Simulation summary

With MACE-MPA-0 (machine-learned potential), we obtain for CdS (P63mc) a V/N of 26.3 Å3/atom. As measured, CdS (F-43m) has a volume of 24.81 Å³/atom (diffraction).
Calculations on Sc3Ni2Cd (P4/mmm, No. 123) with HSEsol yield a V/N of 17.3 Å3/atom.
Calculations on Pd2Al3 (P6_3/mmc, No. 194) with rMS-RPBEl yield a V/N of 17.1 Å3/atom.
With r2SCAN, we obtain for CaAgPb2 (P4/nmm, No. 129) a V/N of 26.6 Å3/atom.
With PBEsol, we obtain for BaLiNiF6 (C2, No. 5) a V/N of 14.1 Å3/atom.
With r2SCAN-L, we obtain for Nb3Al2Mo4 (P-3m1, No. 164) a V/N of 16.4 Å3/atom.
With PBEsol, we obtain for Sc3CoRh2Pt6 (C2/m, No. 12) a V/N of 14.9 Å3/atom.
With rVV10, we obtain for C3H12InN (R3m, No. 160) (remark: doubtful) a V/N of 10.3 Å3/atom.
With PBEsol, we obtain for WPt2Co (Cmcm) a V/N of 13.8 Å3/atom.
Calculations on V2PdCu (P4/mmm) with mBEEF yield a V/N of 13.0 Å3/atom.
With WC, we obtain for CdMoF6 (R-3, No. 148) ((0001)-plane biaxial strain: -1.6%) a V/N of 14.1 Å3/atom.
Calculations on Ni2AuCuSn4 (P-3m1) with SG4 yield a V/N of 18.3 Å3/atom.
With r2SCAN+D3(BJ), we obtain for C6H2F4 (P2_1/c, No. 14) a V/N of 10.9 Å3/atom. Experimentally, it has a volume of 11.81 Å³/atom (173 K, diffraction).
Calculations on BaScTi2O6 (P4/mmm, No. 123) with MACE-MPA-0 (machine-learned potential) yield a V/N of 12.2 Å3/atom.
Calculations on C6HF2N3O6 (C2, No. 5) (pressurized to 1.5 GPa) with HSE06+D3 yield a V/N of 11.5 Å3/atom.
Calculations on Ba4PI5 (Immm, No. 71) with r2SCAN yield a V/N of 46.7 Å3/atom.
With HSE06, we obtain for Mg2PtPd3 (Cmmm, No. 65) ((001)-plane biaxial strain: +1.5%) a V/N of 15.5 Å3/atom.
Calculations on SrO2 (I4/mmm, No. 139) with r2SCAN yield a V/N of 13.9 Å3/atom. Experimentally, SrO2 (I4/mmm) has a volume of 13.76 Å³/atom (diffraction).
With PET-OMAD-S (machine-learned potential), we obtain for WAu5 (P-62m) (+2.4% biaxial strain in the (0001) plane) a V/N of 17.0 Å3/atom.
With r2SCAN, we obtain for LaSiO (R-3m, No. 166) a V/N of 20.2 Å3/atom.
Calculations on C8Br8O2Te2 (P-1, No. 2) with rVV10 yield a V/N of 23.0 Å3/atom.
With HSE06, we obtain for BaGa2B2O7 (R32, No. 155) a V/N of 15.7 Å3/atom. Experimentally, BaGa2B2O7 (Cmcm) has a volume of 12.36 Å³/atom (diffraction).
Calculations on Tl3ClBr2 (P-3m1, No. 164) with r2SCAN yield a V/N of 35.9 Å3/atom.
With PBEsol, we obtain for ZrTe (P-6m2, No. 187) (+1.5% uniaxial strain parallel to [1-100]) a V/N of 23.6 Å3/atom. In experiments on unstrained ZrTe (P-6m2), the volume is 23.68 Å³/atom (diffraction).
Calculations on Ti2HfMoC4 (C2/m, No. 12) with HSE06 yield a V/N of 10.5 Å3/atom.
Calculations on BaLa5O8 (I-4, No. 82) with HSE06 yield a V/N of 15.8 Å3/atom.
With PET-MAD-S 1.6 (machine-learned potential), we obtain for CaCu2SiSe3Te (Ama2, No. 40) a V/N of 24.3 Å3/atom.
Calculations on Cd2HgZnTe4 (Cm, No. 8) with PET-MAD-S 1.6 (machine-learned potential) yield a V/N of 33.5 Å3/atom.
With r2SCAN, we obtain for high-pressure clinoenstatite (MgSiO3) ((100)-plane biaxial strain: +1%) a V/N of 10.2 Å3/atom. Experiment gives unstrained MgSiO3 (Pbca) a volume of 10.39 Å³/atom (diffraction).
With PBEsol, we obtain for FePd4Si2 (R-3m, No. 166) a V/N of 14.0 Å3/atom.
Calculations on Ni6SiGe (P4/mmm) (-1% uniaxial strain along [100]) with OFR2 yield a V/N of 10.6 Å3/atom.
With r2SCAN, we obtain for InN (P4_2/mnm, No. 136) ((001)-plane biaxial strain: -1%) a V/N of 16.2 Å3/atom. When unstrained InN (P63mc) is measured, the volume is 15.39 Å³/atom (diffraction).